{"compound": "orthorhombic CSi5", "space_group": "Cmc2_1", "method": "SevenNet-l3i5 (machine-learned potential)", "atomic volume [Å³/atom]": 18.0}
{"compound": "Cu5Ge2", "space_group": "R-3m", "system": "-2.4% biaxial strain in the (0001) plane", "method": "PET-MAD-S 1.6 (machine-learned potential)", "atomic volume [Å³/atom]": 13.0}
{"compound": "pseudobrookite magnesium dititanate", "system": "+2% (100) biaxial strain", "experiment": "unstrained MgTi2O5 (Cmcm): volume 11.37 Å³/atom (diffraction)", "method": "DFT (PBEsol)", "atomic volume [Å³/atom]": 11.6}
{"compound": "B2 ruthenium aluminide", "space_group": "Pm-3m", "system": "+1.6% strain applied along the [001] axis", "experiment": "unstrained RuAl (Pm-3m): volume 13.39 Å³/atom (diffraction)", "method": "r²SCAN+rVV10", "atomic volume [Å³/atom]": 13.3}
{"compound": "rhombohedral Hg2SeTe", "space_group": "R3m", "method": "Stillinger-Weber (force field)", "atomic volume [Å³/atom]": 30.8}
{"compound": "hexagonal NbVN2", "space_group": "P-62m", "method": "PET-OMAD-S (machine-learned potential)", "atomic volume [Å³/atom]": 9.6}
{"compound": "TiSi4C5", "space_group": "R3m", "system": "-2% biaxial strain in the (0001) plane", "method": "PET-MAD-S 1.6+D3(BJ) (machine-learned potential)", "atomic volume [Å³/atom]": 10.4}
{"compound": "orthorhombic TaWMo2Se8", "space_group": "Pmm2", "system": "+0.75% (010) biaxial strain", "method": "r²SCAN+D3(BJ)", "atomic volume [Å³/atom]": 21.1}
{"compound": "monoclinic RuCuAl4", "space_group": "P2_1/m", "system": "-1.5% strain applied along the [001] axis", "method": "DFT (PBEsol)", "atomic volume [Å³/atom]": 15.9}
{"compound": "Hf2Ta3CrC6", "space_group": "Cm", "method": "MACE-MPA-0 (machine-learned potential)", "atomic volume [Å³/atom]": 11.2}
{"compound": "monoclinic InGaScAlO6", "space_group": "Cm", "system": "-1.5% (001) biaxial strain", "method": "DFT (PBE)", "atomic volume [Å³/atom]": 12.0}
{"compound": "cubic Ba2FeCoO6", "space_group": "Fm-3m", "method": "DFT (LDA)", "atomic volume [Å³/atom]": 11.4}